DFT results

Within optB88-vdW, MgZnO2 in Cm is found to have a ΔE_mix vs. P63mc ZnO and P63mc MgO of -17.82 meV per atom.
The Bi_S defect (next to 3 Cd and 1 Zn) in ordered Cd0.5Zn0.5S in P3m1, trigonal (sublattice concentration 1/18) was studied in PBE (remark: doubtful: the moment doesn't fit the electron count, so bands are partly filled on this k-mesh), where its total spin magnetic moment of the cell equals 0.822 μ_B and its maximum spin magnetic moment on a single atom equals 0.363 μ_B.
Within r2SCAN, the (010) face of Nb4CN in P21/m, monoclinic (4.7 Å thick film) is found to have a surface energy of 2.91 J m⁻².
The (100) face of ZnCd2Te3 in I-4m2, tetragonal (9.0 Å thick film) was studied in PBEsol, where its E_vac − E_VBM equals 5.21 eV.
Within PBE, the neutral Vac_V defect in FeMnV2 in P4/mmm, tetragonal (32 atoms/cell) is found to have an electronic density of states near the Fermi level (within about 0.4 eV) of 0.783 states/eV per atom, a spin polarisation near the Fermi level of 8.18 % and a maximum spin magnetic moment on a single atom of 0.243 μ_B.
AlInN2 in P-4m2 was studied in PET-OMat-S+D3(BJ) (machine-learned potential), where its incompressibility equals 160 GPa.
An isolated sheet of ordered GaSe0.5S0.5 in P3m1, trigonal (2 monolayers) was studied in SCAN (remark: doubtful), where its E_vac − E_VBM equals 6.18 eV.
An isolated sheet of FeSe in P4/nmm, tetragonal (1-layer-thick film) was studied in RPBE (remark: doubtful: it includes the strain energy of another functional's geometry), where its E_f equals -0.19 eV per atom.
The (11-20) surface of wurtzite MgTe in P63mc (11.4 Å film) was studied in PBEsol, where its CBM depth below vacuum equals 3.27 eV.
ordered KBr0.75Cl0.25 in Pm-3m, cubic was studied in r2SCAN, where its theoretical bandgap energy equals 5.21 eV.
Within PBEsol, the neutral V_N defect (next to 2 B) in Al2B3N4P in Cm, monoclinic (30-atom simulation cell, with respect to the elemental phases) is found to have a defect formation enthalpy ΔHf of 4.53 eV.
Experiment gives bulk CuSr2O3 (single-chain cuprate, Immm) a band gap of 1.5 eV. Within PBE, the (010) face of CuSr2O3 in Immm, orthorhombic (7.8 Å thick film) is found to have a theoretical bandgap energy of 0.77 eV.
A slab cut parallel to the (001) plane of CaO (thickness ~14 Å, Sr replacing the outermost Ca atoms) was studied in rSCAN, where its CBM depth below vacuum equals 0.84 eV.
PtCo2Fe in Pmmm, orthorhombic was studied in MACE-MPA-0 (machine-learned potential), where its lowest zone-centre optic mode frequency (negative when imaginary) equals 103.1 cm^-1.
Within LDA, zircon-type ScAsO4 in I41/amd, tetragonal is found to have a cell volume per atom of 11.2 Å3/atom.
The Ni_Ir defect in Zn11Ir2 in I-43m, cubic (sublattice concentration 1/4) was studied in LAK (remark: doubtful: it includes the strain energy of another functional's geometry), where its substitutional energy equals 0.47 eV.
Within SevenNet-l3i5 (machine-learned potential), the neutral V_S defect (site 1 of 4) in a sheet of Mo3S4Te2 (27-atom simulation cell, with respect to the elemental phases) is found to have a defect formation enthalpy ΔHf of 2.00 eV.
Within PBEsol, Zr3CN2 in Immm, orthorhombic is found to have an electronic density of states near the Fermi level (within about 0.2 eV) of 0.293 states/eV per atom.
Within vdW-DF-C09, Hf2ZrS6 in C2/m is found to have a theoretical smallest direct gap of 0.862 eV.
Within PBEsol, Pd2Pt2Te7S in P3m1, trigonal (dopants on mutually distant sites) is found to have an a-axis lattice constant of 7.969 angstrom, a lattice parameter c of 10.17 angstrom and a closest separation of the S atom pair of 5.031 angstrom.
Within r2SCAN, the (11-20) face of PtBaSb in P-6m2, hexagonal (11.5 Å thick film) (remark: doubtful: it includes the strain energy of another functional's geometry) is found to have a surface energy of 0.77 J m⁻².
Within PBEsol, the neutral V_Sc defect (site 1 of 2) in SnAu2Sc2Ge in P-4m2, tetragonal (24-atom simulation cell, with respect to the elemental phases) (remark: doubtful) is found to have a defect formation enthalpy ΔHf of 3.42 eV.
Within LDA, a slab cut parallel to the (001) plane of Ag2Pd (approx. thickness: 9 Å, orientation: {110} (parent cubic basis), substitution: Cu for outermost Ag) is found to have a total density of states (TDOS) at EF of 0.324 states/eV per atom.
Si8Ge7C in Pm, monoclinic was studied in r2SCAN, where its electronic density of states near the Fermi level (within about 0.4 eV) equals 0.063 states/eV per atom.
The (10-10) face of Ca2BaF6 in P-3m1, trigonal (14.0 Å thick film) was studied in HSE06@PBE, where its theoretical smallest direct gap equals 7.719 eV.
The neutral Cu_i defect in MoTaS2Te2 in P-6m2, hexagonal (24 atoms/cell) was studied in PBE+D3(BJ), where its electronic density of states near the Fermi level (within about 0.4 eV) equals 0.569 states/eV per atom.
In experiments on Ru (P63/mmc), a = 2.704, c = 4.282 Å (hcp, 298 K). hcp Ru was studied in PBE, where its a-axis lattice constant equals 2.719 angstrom and its lattice parameter c equals 4.294 angstrom.
ordered Sn0.5Ge0.5Se in Cm, monoclinic was studied in PBE, where its theoretical bandgap energy equals 0.36 eV.
In the lab, TaLiO3 (hexagonal, R3c) shows a formation enthalpy of -1419.2 kJ/mol, or -2.9418 eV/atom (298 K). Within MACE-MPA-0 (machine-learned potential), TaLiO3 in P4/mbm, tetragonal is found to have an E_f of -2.79 eV per atom.
Within r2SCAN+D3(BJ), the (101) face of AgO in P42/mmc, tetragonal (11.1 Å thick film) is found to have a work function Φ of 5.53 eV.
Within HSE06, the (11-20) face of AlGaInSb3 in P3m1, trigonal (6.6 Å thick film) is found to have an E_vac − E_VBM of 5.10 eV.
Within EAM (force field), the (001) face of Al4Cu in Immm, orthorhombic (21.1 Å thick film) is found to have a surface energy of 1.02 J m⁻².